Computed values

At the DFT-PBEsol level, Al4CaGe2Ni (R-3m) (constrained to the CaAuAl4Ge2 lattice) shows a density of states within about 0.2 eV of the Fermi level of 0.395 states/eV per atom.

According to DFT-PBEsol, As2CMn6 (P-31m) (P = 10 GPa) has a net magnetic moment of 0.1 μB/atom.

According to DFT-r2SCAN, Pb4Zn3S7 (R3m) (remark: doubtful: it includes the strain energy of another functional's geometry) has a formation energy of -0.6 eV/atom.

At the DFT-HSE06 level, Co2Ti5 (C2/c) (remark: doubtful: the average over energy may be far from the value at the Fermi level itself, and can even change the other way) shows a density of states within about 0.4 eV of the Fermi level of 0.425 states/eV per atom.

According to DFT-HSE06, Al2CoHfIr2Ti2 (P-4m2) has a formation energy of -0.7 eV/atom.

According to DFT-r2SCAN, CoFe2Ge8Ni (Immm) ((010) biaxial strain, ε = -0.8%) has a net magnetic moment of 0.1 μB/atom.

At the HSE06+D3 level, BrI5Ti2 (Amm2) ((001) biaxial strain, ε = +3%) shows a longest distance from Br to its first shell of neighbours of 2.518 Å and a strain normal to the (001) plane of -1.224 %.

At the DFT-PBEsol level, PbSnO3 (lead metastannate) (P4/mbm) shows an onset of strong absorption (10 per μm) of 2.796 eV, a reflectance at 589 nm of 22.34 %, a refractive index at 589 nm of 2.793, an extinction coefficient at 589 nm of 0.000, a refractive index at 193 nm of 2.261 and an extinction coefficient at 193 nm of 1.712.

According to PBEsol+D3(BJ), α-magnesium dihydride (P42/mnm) has a volume of 10 Å³/atom. When it is measured, the volume is 10.27 Å³/atom (diffraction).

According to HSEsol, Al2Fe9Ga (C2/c) (remark: doubtful: the cells may be in different spin or electronic states, so their differences needn't come from the stated change) has a net magnetic moment of 2.0 μB/atom.

At the DFT-PBEsol level, Ag2NiPd9 (P4/mmm) (biaxially strained by -3% in the (001) plane, cell otherwise fixed) (remark: doubtful) shows an energy relative to the unstrained cell of 36.05 meV/atom.

According to DFT-r2SCAN, Ga2Mg6Ni (P-62m) has a formation energy of -0.1 eV/atom.